GGA-PBEsol predicts that intermetallic Zr4FePd in #123 has a net moment of 0.07 μB per atom.

PET-OMat-S (machine-learned potential) gives Ca2AuBi in Fm-3m (-2.25% biaxial strain in the (001) plane) a lowest optical phonon at the zone centre (negative if imaginary) of 42.78 cm⁻¹.

GGA-PBEsol gives BaMg2SeS2 in #71 (+3% uniaxial strain along [001]) an energy relative to the unstrained cell of 5.254 meV/atom and a uniaxial stress, positive in tension of 2.330 GPa.

MACE-MPA-0 (machine-learned potential) predicts that ordered Hf1.5Zr0.5Mo3Cr in #160 has a shear modulus (Hill average) of 65.73 GPa, a Young's modulus (Hill average) of 175.8 GPa, a highest zone-centre vibration of the computed cell of 235.0 cm⁻¹, an energy of mixing from Hf2Mo3Cr and Zr2Mo3Cr in the R-3m structure of 0.605 meV/atom, a Poisson's ratio (Hill average) of 0.337 and a longitudinal speed of sound in a polycrystal of 5.056 km/s.

MACE-MPA-0 (machine-learned potential) predicts that dicopper tin trisulfide in #44 has a volume of 20.4 Å³ per atom. Experimentally, Cu2SnS3 (Cc) has a volume of 20.06 Å³/atom (293 K, diffraction).

PET-OMAD-S (machine-learned potential) gives Ga2AlN3 (gallium aluminum nitride) in #119 (at 10 GPa) a volume of 10.6 Å³ per atom.

HSE06 hybrid DFT gives CsPbInCl6 in P312 a computed band gap of 4.58 eV.

TM predicts that epsilon-Fe2N-type tungsten semicarbide has a density of states within about 0.2 eV of the Fermi level of 0.554 states/eV per atom.

r²SCANh predicts that ScInZnSe3 (scandium indium zinc selenide) in #63 has a computed smallest direct gap of 2.043 eV.

r2SCAN meta-GGA predicts that ZnRu2B2 in P4/mbm has a density of states within about 0.2 eV of the Fermi level of 0.354 states/eV per atom.

r2SCAN meta-GGA predicts that ordered In0.75Ga0.25Sb0.25As0.75 in #38 (+1.2% biaxial strain in the (100) plane) has a longest distance from In to its first shell of neighbours of 2.825 Å and a strain normal to the (100) plane of -0.716 %.

SevenNet-l3i5 (machine-learned potential) gives Nb2W2CN3 in #6 a volume of 10.8 Å³ per atom.

HSE06 hybrid DFT gives Sc2ZrNbGe2 (scandium zirconium niobium germanide) in #115 an energy of formation of -0.76 eV per atom.

r2SCAN meta-GGA gives Sc2AlN3 in P-3m1 (-1% biaxial strain in the (0001) plane) a volume of 10.2 Å³ per atom.

DFT-LDA gives gallium(III) nitride in #136 an energy of formation of -0.71 eV per atom. In experiments on GaN (P63mc), the formation enthalpy is -160 kJ/mol (298 K, thermochemical tables).

DFT-LDA gives cubic sodium antimonide a volume of 24.3 Å³ per atom. As measured, Na3Sb (P63/mmc) has a volume of 29.48 Å³/atom (diffraction).

GGA-PBEsol gives intermetallic TiRh2 in #65 a density of states within about 0.2 eV of the Fermi level of 0.693 states/eV per atom.

mBEEF predicts that intermetallic La3In2Ga in #164 has a density of states within about 0.2 eV of the Fermi level of 0.545 states/eV per atom.

PET-OMat-S (machine-learned potential) predicts that CaCd2Ga2N4 in Cm has a bulk modulus of 106 GPa.

PET-MAD-S 1.6 (machine-learned potential) gives Ta3WO6 (tantalum tungsten oxide) in #146 a volume of 11.3 Å³ per atom.

rVV10 predicts that TaCo2B4 (tantalum cobalt boride) in #71 has a computed band gap of 0.00 eV.

PBEsol+U predicts that NaSbTi2O6 in #12 (remark: doubtful) has a mean electron mass of 1.27 electron masses.

GGA-PBEsol predicts that MgAs2S6 in #12 has a bulk modulus of 31 GPa.

r²SCAN+D3(BJ) predicts that PN2Cl5 in #1 (remark: without LO-TO splitting) has a top optical phonon of 2413 cm⁻¹.